Calculated properties

Crystal; Space group; Case; Method; Remark; Electron effective mass [electron masses]; experiment
alpha-BeI2; Ibam, no. 72; -; PBE+D3(BJ); doubtful; 0.91; -
monoclinic Nb2O5; Cm, no. 8; -; WC; -; 3.09; Nb2O5 (phase not stated): electron mass = 3 m_e (density-of-states)
tetragonal ZrHfGe2O8; I-4m2, no. 119; -; PBEsol; -; 0.50; -
tetragonal Hf2BaSrO6; P4/mmm, no. 123; -; PBE; -; 0.45; -
SrCaGa2H2F8; I4/mmm; +2% biaxial strain in the (100) plane; PBEsol; doubtful; 2.70; -
Y2SiWO8; I-4; -; PBEsol; -; 2.03; -
orthorhombic PbSrAsBr; Pmm2, no. 25; at 1.5 GPa; GLLB-SC; doubtful; 0.91; -
cubic Ti2SrPbO6; Fm-3m, no. 225; -; PBEsol; -; 0.58; -
tetragonal ordered Hf0.5Zr0.5O2; P-4m2, no. 115; +2% uniaxial strain along [001]; r2SCAN; -; 0.98; -
triclinic Al2GaInS5O; P1, no. 1; +3% biaxial strain in the (001) plane; PBEsol; -; 0.18; -
defect chalcopyrite Ga2CdSe4; I-4, no. 82; -; PBE+D3(BJ); -; 0.14; electron mass = 0.14 m_e (single crystal, 13 K, analysis of measured exciton spectra)
Mg3PAs; Cmme; -; PBE; -; 0.29; -
monoclinic Al3Ga3In2N8; Pm, no. 6; -; mBJ; -; 0.28; -
tetragonal ZrO2; -; -3% biaxial strain in the (100) plane; LDA; -; 0.74; -
trigonal Zn2Cd2S3Se; P3m1, no. 156; +3.6% uniaxial strain along [1-100]; PBE+D3(BJ); -; 0.14; -
monoclinic Zn2MgO3; Cm, no. 8; +1.2% biaxial strain in the (100) plane; r2SCAN; -; 0.26; -
orthorhombic TiHfSr2O6; Amm2, no. 38; -; PBE; doubtful; 2.22; -
monoclinic Cd4TeSeS2; Cm, no. 8; -; r2SCAN; -; 0.12; -
In2BAl2N5; R3m; -; PBE; -; 0.17; -
double perovskite ReSr2LiO6; Fm-3m, no. 225; +2% uniaxial strain along [111]; r2SCAN; -; 0.98; -
monoclinic RuO4; C2/c, no. 15; -; LDA; -; 2.61; -
Pb3ZrF10; Pmmm; -; PBE; -; 0.47; -
HfTi3O8; C2/m; +2% biaxial strain in the (100) plane, other dimensions held; PBE; doubtful; 0.97; -
rhombohedral Ti2Si3C5; R3m, no. 160; -2.4% biaxial strain in the (0001) plane; r2SCAN; doubtful; 0.75; -